Computed values

| formula | space group | case | method | result | measured |
|---|---|---|---|---|---|
| Sr2SiS4 | P2_1/m | - | hybrid DFT (HSE06) | a 6.616 Å; b-axis length 6.661 Å; unit-cell parameter c 8.258 Å; theoretical density 3.183 g/cc; nearest-neighbor distance averaged over all atoms 2.367 Å; lattice angle β of the conventional cell 108.1 ° | density 3.23 g/cm³ (monoclinic, X-ray density) |
| TiTe2 | P63mc | - | rVV10 | a 3.813 Å; unit-cell parameter c 13.52 Å; theoretical density 5.912 g/cc; nearest-neighbor distance averaged over all atoms 2.800 Å | TiTe2 (P-3m1): density 6.24 g/cm³ |
| MgCd3S2Se2 | R3m | pressure: 1.5 GPa | DFT (r2SCAN) | a 4.169 Å; unit-cell parameter c 41.04 Å; theoretical density 4.707 g/cc; nearest-neighbor distance averaged over all atoms 2.541 Å; d_min(S–first shell) 2.495 Å; maximum first-shell S–neighbour separation r_max 2.540 Å | - |
| Tl2HfBr2I4 | C2/m | - | DFT (r2SCAN) | a 13.30 Å; b-axis length 8.111 Å; unit-cell parameter c 8.106 Å; theoretical density 6.005 g/cc; nearest-neighbor distance averaged over all atoms 2.904 Å; lattice angle β of the conventional cell 127.5 ° | - |
| β-dialuminium titanium pentaoxide | - | +1.5% (100) biaxial strain | DFT (r2SCAN) | a 3.547 Å; b-axis length 9.487 Å; unit-cell parameter c 9.816 Å; theoretical density 3.656 g/cc; nearest-neighbor distance averaged over all atoms 1.853 Å; d_min(O–first shell) 1.840 Å | Al2TiO5 (orthorhombic pseudobrookite type, Cmcm): a = 3.593, b = 9.431, c = 9.637 Å (powder, 300 K, Cmcm setting, time-of-flight neutron diffraction, on the paper's own axes); unstrained Al2TiO5 (Cmcm): density 3.702 g/cm³ |
| Sn2TiO4 | P42/mbc | - | DFT (r2SCAN) | a 8.534 Å; unit-cell parameter c 5.922 Å; theoretical density 5.378 g/cc; nearest-neighbor distance averaged over all atoms 2.010 Å | a = 8.492, c = 5.923 Å (X-ray diffraction) |
| RbCuO | Cmcm | - | hybrid DFT (HSE06) | a 5.494 Å; b-axis length 10.44 Å; unit-cell parameter c 5.089 Å; theoretical density 3.756 g/cc; nearest-neighbor distance averaged over all atoms 2.163 Å; mean bond length at the Rb site for 2-fold coordination 2.850 Å | - |
| Mg6GeO8 | Fm-3m | pressure: 12 GPa | DFT (r2SCAN) | a 8.185 Å; theoretical density 4.197 g/cc; nearest-neighbor distance averaged over all atoms 1.974 Å; d_min(O–first shell) 1.892 Å; maximum first-shell O–neighbour separation r_max 2.052 Å; volume change -6.524 % | - |
| InGa3N4 | Pmm2 | - | DFT (r2SCAN) | a 3.261 Å; b-axis length 6.561 Å; unit-cell parameter c 4.632 Å; theoretical density 6.367 g/cc; nearest-neighbor distance averaged over all atoms 1.975 Å; d_min(Ga–first shell) 1.944 Å | - |
| antiperovskite Co3ZnC | - | - | DFT-PBEsol | a 3.684 Å; theoretical density 8.443 g/cc; nearest-neighbor distance averaged over all atoms 1.994 Å | - |
| Hf2TiN3 | I4/mmm | - | DFT-PBEsol | a 3.127 Å; unit-cell parameter c 13.30 Å; theoretical density 11.41 g/cc; nearest-neighbor distance averaged over all atoms 2.170 Å | - |
| In7NAs6 | R3m | - | DFT (r2SCAN) | a 4.218 Å; unit-cell parameter c 72.38 Å; theoretical density 5.660 g/cc; nearest-neighbor distance averaged over all atoms 2.538 Å | - |